First-principles data

crystal; symmetry; case; theory; remark; result; observed
CaH2O2; -; nanosheet, biaxial strain ε∥ = +3%; DFT-r2SCAN; -; lowest optical phonon at the zone centre (negative if imaginary) 237.3 cm⁻¹; -
Y2GeSiO7; Cm; uniaxial strain ∥ [001]: +1.5%; DFT-PBE; -; "lattice constant a 6.956 Å; lattice constant b 9.095 Å; lattice constant c 4.967 Å; density 4.224 g/cm³; mean distance to the nearest neighbour 1.797 Å; shortest distance from Si to its first shell of neighbours 1.646 Å"; -
Cd5ZnS5Se; P2; +1.5% uniaxial strain along [001]; DFT (LDA); -; hole mass (harmonic mean over directions) 0.230 m_e; -
LiLaRu2O6; P4/mmm; at 5 GPa; PET-OMat-S (machine-learned potential); -; volume 11.8 Å³ per atom; -
Zr2CSn MAX phase; P63/mmc; -0.75% biaxial strain in the (0001) plane; SevenNet-0 (machine-learned potential); -; "energy relative to the unstrained cell 0.986 meV/atom; mean in-plane stress, positive in tension -1.171 GPa"; -
NaLaGe2O6; I-42m; -; DFT-PBEsol; -; volume 10.7 Å³ per atom; -
Ni3O4 spinel; -; -; AM05; doubtful; calculated band gap 0.00 eV; -
ordered SnS0.5Se0.5; R-3m; -; HSE06@PBE; doubtful: the gap is so narrow that the bands may be crossed or inverted; calculated smallest direct gap 0.065 eV; -
InSe (indium monoselenide); I4/mcm; at the lattice parameters of InTe; DFT-PBEsol; -; lowest optical phonon at the zone centre (negative if imaginary) -36.25 cm⁻¹; -
rutile hafnia; -; -; DFT-r2SCAN; -; calculated smallest direct gap 4.413 eV; HfO2 (monoclinic, P21/c): smallest direct gap = 5.61 eV (powder, 300 K, diffuse reflectance)
ScInAl2As4; P4/mmm; -; revPBE; -; density of states within about 0.2 eV of the Fermi level 0.310 states/eV per atom; -
SnS2 (tin(IV) sulfide); Fd-3m; (001) plane strained biaxially by +1%, remaining dimensions unchanged; HSE06@PBE; -; calculated smallest direct gap 2.074 eV; unstrained SnS2 (CdI2 type, P-3m1): smallest direct gap = 2.88 eV (single crystal, forbidden direct transitions, optical absorption)
Au2CuInSn4; P2/m; uniaxial strain ∥ [100]: +1.5%; WC; -; density of states within about 0.2 eV of the Fermi level 0.430 states/eV per atom; -
defect chalcopyrite CdIn2Te4; I-4; -; DFT-PBEsol; -; hole mass (harmonic mean over directions) 0.169 m_e; -
Ag3Cu2NiSn2; Pmm2; (001) plane strained biaxially by -0.75%; MACE-MPA-0 (machine-learned potential); -; volume 16.7 Å³ per atom; -
PdPt2Co3O6; C2/m; -; DFT-r2SCAN; -; calculated band gap 0.00 eV; -
ThCr2B6; Immm; uniaxial strain ∥ [001]: -2%; DFT-PBEsol; -; volume 9.2 Å³ per atom; unstrained ThCr2B6 (Immm): volume = 9.67 Å³/atom (diffraction)
Hf2TiTaSi4; Pmm2; -; MACE-MPA-0 (machine-learned potential); -; lowest optical phonon at the zone centre (negative if imaginary) -57.20 cm⁻¹; -
diamond cubic silicon; -; -; GFN1-xTB (tight binding); -; volume 22.0 Å³ per atom; volume = 20.02 Å³/atom (298 K, diffraction)
Hf2ZrNbO8; Pmm2; (001) plane strained biaxially by -1.5%; DFT-PBE; -; "longest distance from Nb to its first shell of neighbours 2.029 Å; strain normal to the (001) plane 0.779 %"; -
TaWTe4; P-6m2; -; r2SCAN+rVV10; -; density of states within about 0.2 eV of the Fermi level 0.494 states/eV per atom; -
FeCoB2; P2_1/m; uniaxial strain ∥ [100]: +2%; PET-OMat-S (machine-learned potential); -; "energy relative to the unstrained cell 3.401 meV/atom; uniaxial stress, positive in tension 6.832 GPa"; -
Hg3S2Se; P3m1; -; DFT-PBE; doubtful; "elastic constant C44 12.69 GPa; Poisson's ratio (Hill average) 0.366; longitudinal speed of sound in a polycrystal 2.999 km/s; transverse speed of sound in a polycrystal 1.379 km/s; elastic Debye temperature 151.8 K"; -
InP3O9 (indium metaphosphate); Cc; (001) plane strained biaxially by -0.8%; DFT-PBE; -; mean electron mass 0.62 electron masses; -